Simulation summary

* MnPt$_{2}$Co$_{3}$ (No. 12): PBEsol magnetization M 1.39 Bohr magnetons per atom
* C$_{6}$H$_{2}$Br$_{4}$ (No. 14): rVV10 d$_{avg}$ (Br site to first-shell neighbours) 1.916 angstrom
* SrHOBr (P63mc), on the lattice of SrHOCl: HSE06 calculated smallest valence-to-conduction band gap at the same k-point 6.158 eV, hole conductivity effective mass (directional harmonic mean) 1.364 m0
* ZnAl$_{4}$As$_{4}$Te (No. 160): vdW-DF (remark: doubtful) effective mass of electrons 0.37 m0
* RbCuF$_{6}$ (No. 166): optB88-vdW (remark: without LO-TO splitting) highest optical phonon frequency at Γ 590 1/cm
* Sc$_{4}$SnTe$_{3}$ (No. 221): MACE-MPA-0 (machine-learned potential) v$_{L}$ (polycrystal) 4.325 km/s, transverse sound velocity v$_{t}$ of the polycrystalline aggregate 2.493 km/s, θ$_{D}$^el 279.9 K
* C$_{18}$H$_{16}$Cl$_{2}$N$_{4}$O$_{2}$Se$_{2}$ (No. 2): r²SCAN+rVV10 effective mass of electrons 2.02 m0
* Mn$_{2}$FeGe (No. 123): rMS-RPBEl formation energy per atom -0.20 eV/atom
* Ba$_{3}$As$_{2}$S$_{8}$ (No. 164), +0.75% biaxial strain in the (0001) plane: LDA hole conductivity effective mass (directional harmonic mean) 0.774 m0
* MgTaCu4 (F-43m), +1.5% biaxial strain in the (001) plane: SCAN+rVV10 near-Fermi-level density of states (DOS, window half-width ≈ 0.2 eV) 0.612 states/eV per atom
* monoclinic aluminium niobate, +1.5% uniaxial strain along [010]: AM05 calculated band gap E$_{g}$ 3.56 eV
* MoTa$_{2}$Nb$_{4}$ (No. 12): PET-OMat-S (machine-learned potential) formation energy per atom -0.04 eV/atom
* C4H12Ag2N4O8Pt (P21/c), at 1 GPa: rVV10 cell volume per atom 9.9 Å³/atom; vs measured: C4H12Ag2N4O8Pt (P21/c) at ambient pressure: volume = 10.39 Å³/atom (120 K, diffraction)
* mercury oxide (No. 139): SevenNet-l3i5 (machine-learned potential) formation energy per atom -0.14 eV/atom; vs measured: HgO (red, Pnma): formation enthalpy = -90.79 kJ/mol (single crystal, 298.15 K)
* Ag$_{6}$Ge$_{2}$O$_{7}$ (No. 4), +2% uniaxial strain along [001]: r2SCAN strain energy E$_{s}$ 0.437 meV atom⁻¹, applied uniaxial stress (σ > 0 for tension) 0.480 GPa
* FePdSe$_{4}$ (No. 14): PET-OMat-S (machine-learned potential) cell volume per atom 18.2 Å³/atom